First-principles data

GGA-PBEsol predicts that calcium carbide-I has a volume of 15.4 Å³ per atom. In the lab, CaC2 (P-1) shows a volume of 16.32 Å³/atom (diffraction). MACE-MPA-0+D3(BJ) (machine-learned potential) gives ScInN2 [R3m] (+0.8% biaxial strain in the (0001) plane) a volume of 15.2 Å³ per atom. PET-MAD-S 1.6 (machine-learned potential) gives wurtzite CdS [P63mc] a volume of 25.4 Å³ per atom. Experiment gives it a volume of 25.12 Å³/atom (diffraction). MACE-MPA-0 (machine-learned potential) predicts that AlSb [F-43m] (-1.5% uniaxial strain along [110]) has a volume of 29.7 Å³ per atom. Experimentally, unstrained AlSb (F-43m) has a volume of 28.86 Å³/atom (diffraction). CHGNet 0.3.0 (machine-learned potential) predicts that delafossite LaCuO2 [R-3m] (at 16 GPa) has a volume of 16.1 Å³ per atom. As measured, LaCuO2 (R-3m) at ambient pressure has a volume of 18.10 Å³/atom (diffraction). GGA-PBE predicts that hcp hafnium has a volume of 22.4 Å³ per atom. When it is measured, the volume is 22.38 Å³/atom (diffraction). PET-MAD-S 1.6 (machine-learned potential) gives L1₁-ordered PtCu (+3% biaxial strain in the (0001) plane) a volume of 14.1 Å³ per atom. GGA-PBEsol predicts that silicon-I (at 8 GPa) has a volume of 18.6 Å³ per atom. Measurements on Si (Fd-3m) at ambient pressure find a volume of 20.02 Å³/atom (298 K, diffraction). PET-OMAD-S (machine-learned potential) gives rhombohedral Ba2SrAl3Si3H3 [R3] a volume of 19.7 Å³ per atom. r²SCAN gives B2 YAu [Pm-3m] a volume of 23.0 Å³ per atom. In experiments on it, the volume is 22.54 Å³/atom (diffraction). MACE-MPA-0 (machine-learned potential) gives D022 tantalum trialuminide a volume of 15.3 Å³ per atom. In the lab, it shows a volume of 15.75 Å³/atom (293 K, diffraction). PET-OMAD-S (machine-learned potential) predicts that hexagonal CaYGeH [P-6m2] has a volume of 21.5 Å³ per atom. LDA gives cubic potassium hexafluorosilicate (at 3 GPa) a volume of 11.8 Å³ per atom. In experiments on K2SiF6 (Fm-3m) at ambient pressure, the volume is 14.99 Å³/atom (diffraction). SCAN gives hexagonal close-packed yttrium (at 4 GPa) a volume of 30.5 Å³ per atom. Experiment gives Y (P63/mmc) at ambient pressure a volume of 33.01 Å³/atom (diffraction). optB88-vdW predicts that rhombohedral YZn [R-3m] has a volume of 22.4 Å³ per atom. When YZn (Pm-3m) is measured, the volume is 22.56 Å³/atom (diffraction). MEAM (force field) predicts that NiTi2 [P-3m1] has a volume of 15.0 Å³ per atom. In experiments on NiTi2 (Fd-3m), the volume is 14.94 Å³/atom (diffraction). PBE+D3 predicts that cubic zinc sulfide has a volume of 19.4 Å³ per atom. In the lab, it shows a volume of 19.84 Å³/atom (diffraction). GGA-PBEsol predicts that hexagonal WB (tungsten monoboride) [P-6m2] has a volume of 11.3 Å³ per atom. Experiment gives WB (I41/amd) a volume of 10.27 Å³/atom (diffraction). GGA-PBEsol predicts that bcc barium has a volume of 58.1 Å³ per atom. Experiment gives it a volume of 63.44 Å³/atom (300 K, diffraction). GGA-PBEsol gives rhombohedral ZrSiC2 [R3m] (+1.5% uniaxial strain along [0001]) a volume of 13.3 Å³ per atom. LDA gives Ta2ZrC3 [I4/mmm] a volume of 11.3 Å³ per atom. GGA-PBE gives B2 TiOs [Pm-3m] a volume of 14.9 Å³ per atom. In the lab, it shows a volume of 14.61 Å³/atom (diffraction). PET-OMAD-S (machine-learned potential) gives rhombohedral aluminum carbide [R-3m] (at 15 GPa) a volume of 10.6 Å³ per atom. In experiments on Al4C3 (R-3m) at ambient pressure, the volume is 11.42 Å³/atom (diffraction). non-SCC DFTB (tight binding) gives beta-cristobalite silica [I-42d] (at 2 GPa) a volume of 13.0 Å³ per atom. In the lab, SiO2 (P3221) at ambient pressure shows a volume of 12.57 Å³/atom (diffraction).